Crystal; Symmetry; Case; Theory; Remark; Atomic volume [Å3/atom]; lab value
BaCaAs2; P-6m2; -; LDA; -; 29; -
orthorhombic Ca2 Si3; Immm; -; r2SCAN; -; 21; -
orthorhombic Hf1 Sn1 Ti2; Cmcm; -; HSE03; -; 19; -
trigonal As2 Ge2 Te5; P-3m1; -2.4% biaxial strain in the (10-10) plane; rVV10; -; 28; -
orthorhombic Nb1 Si1; Cmcm; -; SOGGA; -; 15; -
cubic Ge1 Sr2; Fm-3m; -; r2SCAN; -; 37; Ge1 Sr2 (Pnma): volume 33.67 Å³/atom (diffraction)
orthorhombic Co2 Ni1 Zr2; Immm; -; PBEsol; -; 15; -
tetragonal Fe1 Ru1 Sc2; P4/mmm; -; PBEsol; -; 15; -
orthorhombic Ge2 La1 Os2 Si4 Y1; Amm2; -; SevenNet-l3i5 (machine-learned potential); -; 19; -
tetragonal Ca1 Pt2 Zr2; I4/mmm; -; MS1; -; 23; -
Ni5SbTe2; I4/mmm; at 4 GPa; r²SCAN+rVV10; -; 16; -
orthorhombic B2 Re1 Ti1; Amm2; -; r²SCAN+rVV10; -; 10; -
rhombohedral Pb4 S3 Se2 Zn1; R3m; -; HSE03+SOC; -; 27; -
Hf2HgI2Br2; C2/m; -; HSE06; doubtful: it relaxed to a cell whose proportions differ from the given one's by over 8%; 36; -
orthorhombic As1 Au2 Na4 P1; Amm2; -; HSE06; -; 22; -
monoclinic Hf1 Se2 Sn1 Te2; C2/m; -; PET-MAD-S 1.6 (machine-learned potential); doubtful: it relaxed to a cell whose proportions differ from the given one's by over 8%; 31; -